delafossite RhCuO<sub>2</sub> (space group R-3m, #166) by DFT (PBEsol) -> calculated band-gap energy 0.6 eV [expt.: band gap = 1.9 eV (3-layer polytype, powder, absorption edge in diffuse reflectance)]
TiCrH (space group Amm2), (010) surface, 8.0 Å film by DFT (PBE) (remark: doubtful) -> calculated band-gap energy 0.0 eV
cubic AlCuCo (space group F-43m, #216), (110) surface, 7.8 Å film by DFT (PBE) -> calculated band-gap energy 0.0 eV
orthorhombic Nb<sub>2</sub>S<sub>5</sub> (space group Pmmn, #59), (010) surface, 22.6 Å film by r2SCAN meta-GGA -> calculated band-gap energy 0.0 eV
BiNa, thin (110)-oriented layer, about 12 Å thick ({100} on the underlying cubic axes), with Li for the outermost Na by PW91 -> calculated band-gap energy 0.0 eV
tetragonal InCr<sub>2</sub> (space group I4/mmm, #139), (110) surface, 6.4 Å film by DFT-LDA -> calculated band-gap energy 0.0 eV
orthorhombic NbTaCTe (space group Imm2, #44) by DFT (PBE) -> calculated band-gap energy 0.0 eV
triclinic W<sub>2</sub>CuNa<sub>2</sub>O<sub>8</sub> (space group P-1, #2) by r2SCAN meta-GGA -> calculated band-gap energy 1.2 eV
tetragonal TiHfO<sub>4</sub> (space group I4<sub>1</sub>/a, #88) by GW (G0W0@PBEsol) -> calculated band-gap energy 5.1 eV [expt.: TiHfO4 (orthorhombic, Pbcn): optical gap = 3.42 eV (film, as deposited, indirect allowed transition, XPS Hf:Ti 0.48:0.52, optical absorption)]
cubic HgCd<sub>3</sub>Te<sub>4</sub> (space group P-43m, #215) by r2SCAN meta-GGA -> calculated band-gap energy 0.7 eV [expt.: Cd0.75Hg0.25Te (alloy, F-43m): optical gap = 1.15 eV (film, electrodeposited as x = 0.72, annealed at 300 C with Hg loss, optical absorption)]
PbSnBr4 (space group C2/m), sheet, 1 layer by HSE06@PBE -> calculated band-gap energy 3.1 eV
TiAl (space group P-6m2), (11-20) surface, 8.6 Å film by DFT (PBE) -> calculated band-gap energy 0.0 eV [expt.: bulk TiAl (phase not stated): band gap = 0 eV (metallic, no gap)]
tetragonal ThOS (space group P4/nmm, #129) by HSE03 -> calculated band-gap energy 1.9 eV [expt.: band gap = 2.22 eV (single crystal, single-crystal optical absorption)]
orthorhombic NiCoGeSi (space group Pmm2, #25), (110) surface, 6.7 Å film by DFT (PBEsol) -> calculated band-gap energy 0.0 eV
hexagonal CuCo (space group P-6m2, #187), (11-20) surface, 6.1 Å film by RPBE -> calculated band-gap energy 0.0 eV
monoclinic Ge<sub>2</sub>BiSbTe<sub>5</sub> (space group Cm, #8), (010) surface, 6.1 Å film by DFT (PBEsol) -> calculated band-gap energy 0.7 eV